compound, space group, theory, remark, result, measured
TbCu2Si2, I4/mmm, r2SCAN, -, mean imaginary dielectric constant ε₂ due to interband transitions at wavelengths of 800 to 2500 nm 17, -
Ba2La2CoW2O12, R-3m, r²SCAN+U, -, magnetic moment per atom 0.16 μB per atom, "Ba2La2CoW2O12 (R-3): saturation moment per atom 0.1158 μB (powder, 1.8 K, SQUID magnetisation)"
TiV2Se4, Fdd2, HSE06, -, theoretical smallest valence-to-conduction band separation at the same k-point 1.41 eV, -
LiMgHf2Rh4, R-3m, r2SCAN, -, mean imaginary dielectric constant ε₂ due to interband transitions at wavelengths of 800 to 2500 nm 48, -
TlCaYCl6, P-31c, r2SCAN, -, r2SCAN band gap before spin-orbit correction 4.64 eV, -
Y3Co2Pd, P4/mmm, r2SCAN, "metallic, and in good metals electrons carry most of the heat", bulk/shear modulus ratio 1.79; longitudinal wave velocity 4.63 km s⁻¹; shear-wave speed cs 2.62 km s⁻¹; average acoustic velocity 2.91 km s⁻¹; Debye temperature 319 K; lower limit of lattice thermal conductivity 0.74 W/m·K, -
NbMn3B2, P6/mmm, r2SCAN, -, distance between the nearest manganese and boron atoms 2.09 Å; distance between the nearest niobium and boron atoms 2.84 Å, -
Bi2Sn3Te2S4, R-3m, r²SCAN+rVV10, -, average QTAIM charge of Bi 0.92 e; average QTAIM charge of Sn 1.07 e; average QTAIM charge of Te -0.44 e; average QTAIM charge of S -1.04 e, -
(NH4)2CrO4, C2/m, r²SCAN+rVV10, -, mean Bader basin volume V_Bader of N 15.7 Å³; mean Bader basin volume V_Bader of H 2.4 Å³; mean Bader basin volume V_Bader of Cr 7.3 Å³; mean Bader basin volume V_Bader of O 17.1 Å³, -
HfTa2Si, Cmcm, r2SCAN, -, distance between the nearest tantalum and silicon atoms 2.59 Å; distance between the nearest hafnium and silicon atoms 2.77 Å, -
C15 NbBe2, -, r2SCAN, -, shortest Be–Be distance 2.31 Å; distance between the nearest niobium and beryllium atoms 2.71 Å, -
Ni7Ge4, Imm2, r2SCAN, -, "ħω_p (intraband, unscreened) 4.07 eV; minimum unscreened plasma energy over polarizations 3.39 eV; Q_LSP (−ε′/ε″) at 633 nm 0.25; solar absorptivity of the opaque material 43 %; daylight transmittance of a 10 nm film 35 %; mean imaginary dielectric constant ε₂ due to interband transitions at wavelengths of 800 to 2500 nm 32", -
La2W3Si4, P21/c, r2SCAN, -, C11 249 GPa; C12 96.3 GPa; C13 87.1 GPa; C22 253 GPa; C23 88.8 GPa; C33 274 GPa, -
ZrPd2Cd, Fm-3m, r2SCAN, -, "ħω_p (intraband, unscreened) 5.20 eV; lowest plasmon energy 12.00 eV; solar absorptivity of the opaque material 41 %; daylight transmittance of a 10 nm film 38 %; mean imaginary dielectric constant ε₂ due to interband transitions at wavelengths of 800 to 2500 nm 30", -
SrRuGa4, Pmma, r2SCAN, -, DOS(EF) 0.45 per eV per atom, -
Hf2PbC MAX phase, -, r2SCAN, -, imaginary dielectric function ε2 (interband only) at 0.5 eV 33; imaginary dielectric function ε2 (interband only) at 0.75 eV 29; imaginary dielectric function ε2 (interband only) at 1 eV 27; imaginary dielectric function ε2 (interband only) at 1.25 eV 18; imaginary dielectric function ε2 (interband only) at 1.5 eV 15; imaginary dielectric function ε2 (interband only) at 2 eV 15, -
HgPaCl4, Imma, r²SCAN+rVV10, -, mean Bader basin volume V_Bader of Hg 43.9 Å³; mean Bader basin volume V_Bader of Pa 19.8 Å³; mean Bader basin volume V_Bader of Cl 32.1 Å³, -
CsPbMn2Cl8, P-3, r²SCAN+U+rVV10, -, EFG tensor eigenvalue Vzz for Mn -2.48 ×10²¹ V/m²; asymmetry parameter η of the Mn EFG tensor 0.00; Mn quadrupolar coupling magnitude 19.8 MHz; max. NQR freq. (Mn) 5.94 MHz, -
Fe5GaP, P4/mmm, r2SCAN, -, heat of formation -0.13 eV/atom, -
Ba4IrPt, C2/c, r²SCAN+rVV10, -, heat of formation -0.37 eV/atom, -
C6H12N2O7P2, P-1, HSE06, -, theoretical smallest valence-to-conduction band separation at the same k-point 5.65 eV; theoretical band gap with SOC 5.57 eV, -
Cu2AlSe2S, Cc, r2SCAN, "metallic, and in good metals electrons carry most of the heat", bulk/shear modulus ratio 3.00; longitudinal wave velocity 4.82 km s⁻¹; shear-wave speed cs 2.32 km s⁻¹; average acoustic velocity 2.60 km s⁻¹; Debye temperature 285 K; lower limit of lattice thermal conductivity 0.71 W/m·K, -
ScCoSn3, Cmmm, r2SCAN, -, Drude plasma energy ħΩ_p 3.31 eV; RMS Fermi velocity 4.37 ×10⁵ m/s; bulk resistivity × electron mean free path 21.1 ×10⁻¹⁶ Ω m²; minimum plasma frequency 1.89 eV; highest plasma frequency ωp in any direction 3.99 eV; ρ0λ along the best axis 14.6 ×10⁻¹⁶ Ω m², -
Ti2Co2Ir2ZnGa, P-4m2, r2SCAN, -, C11 337 GPa; C12 97.4 GPa; C13 179 GPa; C33 256 GPa; C44 123 GPa; C66 37.2 GPa, -